HSE06 with spin-orbit coupling run on K3SbS4 (I-43m) finished: calculated VBM–CBM gap = 3.36 eV
HSE run on Na1 Se2 Ta1 (P6_3/mmc) finished: calculated minimum vertical gap between the valence and conduction bands = 1.66 eV
r²SCAN run on Y4SiAs2Br (I4/mmm) finished: V/N = 24.8 Å³ per atom
r²SCAN run on Au1 Ge3 Sr1 (I4mm) finished: heat of formation = -0.41 eV/atom
r²SCAN run on Pd7Ag4Ge6 (Im-3m) finished: V/N = 16.2 Å³ per atom
phonons alone in r2SCAN, at 300 K run on H1 Mg1 Rh1 (I4/mmm) finished: electron mean free path λ at 300 K (r2SCAN) = 23.8 nm
r²SCAN run on Ba2 H4 Pt1 (I4/mmm) finished: calculated VBM–CBM gap = 0.00 eV
r²SCAN run on K1 Mn2 Sb1 Se1 (I4mm) finished: highest hole effective mass in any crystal direction = 29.98 m_0, VB1–VB2 splitting at the VBM = 0.81 eV, closest approach in energy of the next band to the lowest conduction band in the vicinity of the CBM = 0.05 eV, minimum splitting between the top two valence bands near the VBM = 0.71 eV
r²SCAN run on Lu3 Pb2 Sc1 Te2 (R3m) finished: net magnetic moment μ = 0.00 μB/atom
r²SCAN run on Y2S3 (yttrium(III) sulfide) (C2/m) finished: V/N = 25.9 Å³ per atom; vs experiment: Y2S3 (P21/m): volume 23.57 Å³/atom (293 K, diffraction)
HSE run on Au1 O2 Y1 (R-3m) finished: V/N = 16.5 Å³ per atom
r²SCAN run on Fe2 Mn1 Pd1 (Fm-3m) finished: heat of formation = 0.11 eV/atom
r2SCAN+U run on Li3CoF5 (P21) finished: heat of formation = -2.87 eV/atom
r²SCAN run on Fr1 O6 Ta1 U1 (P4_1) finished: V/N = 17.7 Å³ per atom
r²SCAN run on As2 Ge1 Lu3 Ru3 (P-6) finished: V/N = 17.3 Å³ per atom
r²SCAN run on gupeiite (triiron silicide) finished: calculated VBM–CBM gap = 0.00 eV; vs experiment: band gap 0 eV (metallic, no gap)
r2SCAN+rVV10 run on TlSrPS4 (P21/m) finished: net magnetic moment μ = 0.00 μB/atom
r²SCAN run on Ti2NbH2 (I4/mmm) finished: ρ_calc = 5.64 g/cm^3, energy relative to competing phases = 99 meV atom⁻¹, cohesion energy = 4.33 eV/atom, D(EF) = 0.98 per eV per atom
HSE run on Cs2 S3 Te1 (P2_1/c) finished: calculated minimum vertical gap between the valence and conduction bands = 3.35 eV
rev-vdW-DF2 run on Bi2 La1 Te1 (Cmcm) finished: net magnetic moment μ = 0.00 μB/atom
the Bethe-Salpeter equation (on r2SCAN's bands, from G0W0's gap) run on w-aluminum nitride finished: calculated first bright exciton energy (based on the G0W0 gap) = 6.18 eV
r²SCAN run on Cs2S2O3·H2O (C2/m) finished: r2SCAN high-frequency relative permittivity = 2.81
r²SCAN run on BaIF (barium fluoroiodide) (Pnma) (remark: without LO-TO splitting) finished: ω_max(Γ) = 274 cm⁻¹
r²SCAN run on Lu1 O2 Rb1 (R-3m) finished: r2SCAN high-frequency relative permittivity = 3.55
r²SCAN run on Ag1 O6 Ta1 W1 (Imm2) finished: ρ_calc = 6.80 g/cm^3, energy relative to competing phases = 50 meV atom⁻¹, cohesion energy = 6.21 eV/atom
r2SCAN+rVV10 run on KAlO2 (potassium aluminate) (Ima2) (remark: without LO-TO splitting) finished: ω_max(Γ) = 909 cm⁻¹
r2SCAN+D3 run on Br1 Cd1 F1 (Pnma) finished: net magnetic moment μ = 0.00 μB/atom
r2SCAN, from the optical spectrum run on C2 Co1 Lu1 (Amm2) finished: free-carrier plasma energy = 2.64 eV
rev-vdW-DF2 run on In1 P1 Pb3 Se3 (R3m) finished: heat of formation = -0.41 eV/atom
r²SCAN run on K2 Li3 O4 Tl1 (P-1) finished: net magnetic moment μ = 0.00 μB/atom
r2SCAN+rVV10 run on Fe1 Ga1 In2 Se4 (P1) finished: highest hole effective mass in any crystal direction = 3.45 m_0, VB1–VB2 splitting at the VBM = 0.68 eV, closest approach in energy of the next band to the lowest conduction band in the vicinity of the CBM = 0.02 eV, minimum splitting between the top two valence bands near the VBM = 0.48 eV
r²SCAN run on KBC7 (Amm2) finished: V/N = 13.1 Å³ per atom